{"compound": "Cs2AgBiCl6 double perovskite", "space_group": "Fm-3m", "system": "at 2 GPa", "method": "HSE06@PBE", "calculated band gap [eV]": 2.6, "experiment": "Cs2AgBiCl6 (elpasolite (double perovskite), Fm-3m) at ambient pressure: band gap 2.77 eV (powder, indirect)"}
{"compound": "cubic aluminum arsenide", "system": "uniaxial [001] strain of +0.5%", "method": "GGA-PBEsol", "calculated band gap [eV]": 1.3, "experiment": "unstrained AlAs (zinc blende, F-43m): band gap 2.1 eV (photoresponse of surface barrier contact)"}
{"compound": "NaCl-type barium sulphide", "method": "HSE06@PBE", "calculated band gap [eV]": 3.0, "experiment": "band gap 3.81 eV (NaCl structure, 2 K, indirect, X-Gamma)"}
{"compound": "L12 CuPd₃", "method": "GGA-PBEsol", "calculated band gap [eV]": 0.0}
{"compound": "Al1 In1 N3 Sc1", "space_group": "P3m1, #156", "method": "GGA-PBEsol", "calculated band gap [eV]": 1.6}
{"compound": "HfSiSe", "space_group": "P4/nmm", "method": "HSE06 hybrid DFT", "calculated band gap [eV]": 0.0}
{"compound": "Al2 As1 P1", "space_group": "R3m, #160", "method": "GGA-PBEsol", "calculated band gap [eV]": 1.3}
{"compound": "CuAu-ordered GaAlAs2", "space_group": "P-4m2", "method": "SCAN", "calculated band gap [eV]": 1.3}
{"compound": "LaGaO3", "space_group": "R-3c", "system": "on the lattice of LaAlO3", "method": "r2SCAN meta-GGA", "calculated band gap [eV]": 5.0, "experiment": "unstrained LaGaO3 (Pnma): band gap 4.4 eV"}
{"compound": "As1 Mg1 Na1", "space_group": "P4/nmm, #129", "system": "under biaxial strain of +2% in the (001) plane", "method": "HSE06@PBE", "calculated band gap [eV]": 1.7}
{"compound": "chalcopyrite LiGaTe2", "space_group": "I-42d", "method": "DFT-LDA", "calculated band gap [eV]": 1.6, "experiment": "band gap 2.31 eV (chalcopyrite)"}
{"compound": "K₂S (potassium sulphide)", "space_group": "Fm-3m, #225", "system": "at a pressure of 6 GPa", "method": "PBEsol+D3(BJ)", "calculated band gap [eV]": 2.9}
{"compound": "MgGeN₂ (magnesium germanium nitride)", "space_group": "P3m1, #156", "method": "HSEsol", "calculated band gap [eV]": 1.4, "experiment": "MgGeN2 (Pna21): band gap 4.28 eV (film, optical transmittance)"}
{"compound": "Al2 In1 P3", "space_group": "I-4m2, #119", "method": "HSE06@PBE", "calculated band gap [eV]": 2.3}
{"compound": "YCuAs2", "space_group": "P4/nmm", "method": "DFT-LDA", "calculated band gap [eV]": 0.0}
{"compound": "NaCl", "space_group": "Fm-3m", "system": "on the lattice of NaBr", "method": "r²SCAN+D4", "calculated band gap [eV]": 5.4, "experiment": "unstrained NaCl (Fm-3m): band gap 9.0 eV (approximate value)"}